DFT results

formula; symmetry; case; functional; remark; result; experimental value
Pb5ZnSe6; C2/m; +3% uniaxial strain along [001], other dimensions held; PBEsol; -; conduction-band effective mass 0.15 mₑ; -
CO₂; Cmce, No. 64; at 2 GPa; PBE0; -; calculated band gap 9.4 eV; -
MgPb₃TeS₂Se; P1, No. 1; at 1 GPa; r2SCAN; -; average volume per atom 27 Å³/atom; -
Y₈AlSb₃Te₄; R3̄m, No. 166; -; r2SCAN; -; average volume per atom 30 Å³/atom; -
Pd8HgGe2; C2/m; -; SG4; doubtful: it includes the strain energy of another functional's geometry; formation energy -0.4 eV per atom; -
Mg6S5Se; C2/m; -; GLLB-SC; doubtful; conduction-band effective mass 0.38 mₑ; -
Mn3Cu; Pmmn; -1.5% uniaxial strain along [001]; r2SCAN; doubtful; calculated band gap 0.0 eV; -
CoPt4Zn; P4/mmm; -; PBEsol; -; formation energy -0.2 eV per atom; -
TaW₄Ru₄ intermetallic; I4/mmm, No. 139; -; PBEsol; -; min. optical phonon freq. at Γ (imag. as negative) -81.39 cm-1; -
KGaTe₂ (potassium gallium telluride); I4̄2d, No. 122; -; HSE06; -; formation energy -0.8 eV per atom; -
Ir₂PtNi intermetallic; P4/mmm, No. 123; -; PBEsol; -; formation energy 0.1 eV per atom; -
MnSO4; Cmcm; +1.5% shear strain between [010] and [100]; r2SCAN; -; "direction-averaged hole mass m_h (harmonic mean) 1.292 mₑ; largest local spin magnetic moment μ_spin 4.599 μB; E(ε) − E(0) 0.254 meV/atom; shearing stress 0.455 GPa"; unstrained MnSO4 (Cmcm): ordered moment 4.8 μB (for Mn, 4.2 K, neutron powder diffraction)
BaLa₂O₄ (barium lanthanum oxide); Cmcm, No. 63; -; r2SCAN; doubtful; direction-averaged hole mass m_h (harmonic mean) 1.758 mₑ; -
TiReS₃Se; R3m, No. 160; -; HSE06+D3(BJ); -; average volume per atom 17 Å³/atom; -
IrNi7; Fm-3m; +3% uniaxial strain along [001], other dimensions held; r2SCAN; -; total magnetic moment per atom 0.7 μB/atom; -
HNiOF; R3m, No. 160; spins parallel; AM05; -; largest local spin magnetic moment μ_spin 1.572 μB; -
MnMoS₄Cl; P4/nmm, No. 129; -; HSE06; -; total magnetic moment per atom 0.0 μB/atom; -
NbIrSi (niobium iridium silicide); Pnma, No. 62; -; optB88-vdW; doubtful: it includes the strain energy of another functional's geometry; formation energy -0.8 eV per atom; -
Mg2LaInSi; I4mm; -; HSE06; -; calculated band gap 0.0 eV; -
TaSn₃SSe₇; P3m1, No. 156; -0.5% biaxial strain in the (0001) plane; LDA; -; DOS near E_F (about ±0.4 eV) 0.222 states/eV per atom; -
HfZrTi₂S₄Se₄; C2/m, No. 12; at 3 GPa; r2SCAN+D3(BJ); -; average volume per atom 21 Å³/atom; -
ZnSn₂Se₃ (zinc tin selenide); Immm, No. 71; -; SOGGA; -; calculated band gap 0.0 eV; -
Hf₂Zr₄FeSn₂ intermetallic; Amm2, No. 38; -; r2SCAN; -; bulk modulus B_0 118 GPa; -
Sr₂SbI; R3̄m, No. 166; -; PET-OMat-S (machine-learned potential); -; "C44 10.60 GPa; ν (Hill average) 0.259; polycrystalline P-wave velocity 2.946 km/s; shear sound speed (polycrystalline) 1.680 km/s; Debye temperature from elastic constants 161.3 K"; -
Pt₃O₄ (platinum oxide); Pm3̄n, No. 223; -; SG4; -; average volume per atom 12 Å³/atom; -
Xe; P6₃/mmc, No. 194; at 3 GPa; LDA; -; calculated minimum direct band gap 6.151 eV; Xe (Fm-3m) at ambient pressure: band gap 9.3 eV (6 K, Wannier fit to the exciton series in reflectivity)
Ca2USb2O10; C2/m; -; SevenNet-0 (machine-learned potential); -; formation energy -2.3 eV per atom; -
UHg2; P6/mmm; +3.6% biaxial strain in the (0001) plane, other dimensions held; PBEsol; -; "DOS near E_F (about ±0.2 eV) 1.446 states/eV per atom; average v_F 2.002 10⁵ m/s; spin polarisation near the Fermi level 63.01 %; largest local spin magnetic moment μ_spin 2.683 μB; E(ε) − E(0) 36.67 meV/atom; mean biaxial stress (tension positive) 6.728 GPa"; -
SrCuSeF; P4/nmm; +1.5% biaxial strain in the (001) plane, other dimensions held; LDA; -; direction-averaged hole mass m_h (harmonic mean) 0.569 mₑ; -
La₂CoNiCu₂Si₄; P4mm, No. 99; +3% biaxial strain in the (110) plane; WC; doubtful; DOS near E_F (about ±0.2 eV) 0.572 states/eV per atom; -
AgZn₅ intermetallic; P4/mmm, No. 123; -; HSE06; -; "DOS near E_F (about ±0.2 eV) 0.229 states/eV per atom; ΔE relative to P6̄2m 51.69 meV/atom"; -
ordered Ca₂Zn₀.₅Cd₀.₅; P4/nmm, No. 129; -; r2SCAN; -; DOS near E_F (about ±0.4 eV) 0.721 states/eV per atom; -